{"formula": "Pt3Al", "sg": "Pm-3m", "case": "-3.6% biaxial strain in the (001) plane", "xc": "GGA-PBEsol", "atomic volume [Å³/atom]": 14}
{"formula": "LiClF2", "sg": "P63/mmc", "xc": "PET-MAD-S 1.6 (machine-learned potential)", "atomic volume [Å³/atom]": 13}
{"formula": "CdHfO3", "sg": "R-3", "case": "(10-10) in-plane biaxial strain of +1.6%", "xc": "PET-OMAD-S (machine-learned potential)", "atomic volume [Å³/atom]": 13}
{"formula": "VReS3Se", "sg": "P3m1", "xc": "r²SCAN+D3(BJ)", "atomic volume [Å³/atom]": 17}
{"formula": "In3AlAs4", "sg": "R3m", "case": "ε_[11-20] = +2.4%, uniaxial", "xc": "GGA-PBEsol", "atomic volume [Å³/atom]": 27}
{"formula": "BaRhGeSi2", "sg": "I4mm", "xc": "LDA+SOC", "atomic volume [Å³/atom]": 19}
{"formula": "Ba2MgIn3", "sg": "Cm", "case": "at 1 GPa", "xc": "rev-vdW-DF2", "atomic volume [Å³/atom]": 32}
{"formula": "Ca2V2O7", "sg": "P-1", "case": "ε_[010] = +1.5%, uniaxial", "xc": "GGA-PBEsol", "atomic volume [Å³/atom]": 13}
{"formula": "Ca2SnO4", "sg": "Pbam", "case": "(001) in-plane biaxial strain of -1.5%", "xc": "HSE", "atomic volume [Å³/atom]": 13, "expt.": "unstrained Ca2SnO4 (Pbam): volume 13.02 Å³/atom (diffraction)"}
{"formula": "LiAuTe", "sg": "F-43m", "xc": "optB88-vdW", "atomic volume [Å³/atom]": 24}
{"formula": "Lu2Sc2S4Br3Cl", "sg": "Fmm2", "xc": "SCAN+rVV10", "remark": "doubtful: the cell isn't fully relaxed", "atomic volume [Å³/atom]": 26}
{"formula": "H2AsPZrO6", "sg": "P3m1", "xc": "HSE06+D3", "atomic volume [Å³/atom]": 13}